Calculated properties

1. CuAu-ordered copper indium sulfide (P$\bar{4}$m2), biaxial ε$_{∥}$ = +1.6%, (001) plane: rMS-RPBEl volume 22 Å³ per atom [measured: unstrained CuInS2 (I-42d): volume 21.20 Å³/atom (diffraction)]
2. pyrochlore-type indium disilicate, biaxial ε$_{∥}$ = +2%, (001) plane: HSE06 density 6.162 g/cm³, mean distance to the nearest neighbour 1.875 Å, shortest distance from Si to its first shell of neighbours 1.799 Å, longest distance from Si to its first shell of neighbours 1.832 Å, strain normal to the (001) plane -1.323 % [measured: unstrained In2Si2O7 (C2/m): density 5112 kg/m³]
3. Ga$_{4}$NP$_{2}$As (Pm): GAM energy of formation -0.2 eV per atom
4. Fe5Ga2Si (I4/mmm): PBEsol energy of formation -0.3 eV per atom
5. cesium iridium sulfide Cs$_{4}$IrS$_{4}$ (C2/m), uniaxially strained by +3% along [100]: PET-OMat-S+D3(BJ) (machine-learned potential) (remark: not the ground state) volume 35 Å³ per atom
6. hafnium titanium nickel silicide HfTi$_{2}$NiSi$_{4}$ (Pm): MACE-MPA-0 (machine-learned potential) bulk modulus 153 GPa
7. gallium aluminum arsenide GaAl$_{2}$As$_{3}$ (P3m1): PBEsol shear modulus (Hill average) 39.05 GPa, Young's modulus (Hill average) 99.18 GPa, elastic constant C11 129.4 GPa, elastic constant C12 49.57 GPa, elastic constant C13 34.83 GPa
8. palladium platinum silicide PdPt$_{3}$Si$_{4}$ (P$\bar{1}$), uniaxially strained by -4.5% along [100]: SevenNet-0 (machine-learned potential) energy relative to the unstrained cell 9.280 meV/atom, uniaxial stress, positive in tension -4.483 GPa
9. tin telluride Sn$_{2}$Te (P6$_{3}$/mmc): HSE03 (remark: doubtful) density of states within about 0.2 eV of the Fermi level 0.522 states/eV per atom
10. calcium zirconium niobium oxide CaZrNb$_{2}$O$_{8}$ (I$\bar{4}$m2), strained +3% in shear between [110] and [001]: HSE06 calculated smallest direct gap 4.840 eV, median energy of the optical transitions 9.728 eV, energy relative to the unstrained cell 0.624 meV/atom, shear stress 0.654 GPa
11. USn (R-3m), +1.6% uniaxial strain along [0001]: HSE06 (remark: doubtful: it relaxed to a cell whose proportions differ from the given one's by over 8%) volume 26 Å³ per atom
12. rock-salt HgSe (Fm-3m), at 1.5 GPa: r²SCAN calculated band gap 0.0 eV [measured: HgSe (F-43m) at ambient pressure: band gap 0.0 eV (zero-gap material)]
13. cesium sodium zinc sulfide CsNaZnS$_{2}$ (C2/c): HSE06 volume 27 Å³ per atom
14. Li$_{4}$Zn$_{5}$ intermetallic (I4/mmm): r²SCAN volume 14 Å³ per atom
15. C$_{7}$H$_{5}$NO$_{5}$ (P$\bar{1}$), biaxial ε$_{∥}$ = -1.6%, (100) plane: r2SCAN+rVV10 energy relative to the unstrained cell 0.426 meV/atom, mean in-plane stress, positive in tension -0.493 GPa
16. D022 vanadium trialuminide (I4/mmm), strained +3.6% in shear between [100] and [001]: PBEsol density of states within about 0.2 eV of the Fermi level 0.256 states/eV per atom, mean Fermi velocity 1.991 10⁵ m/s, energy relative to the unstrained cell 6.232 meV/atom, shear stress 3.832 GPa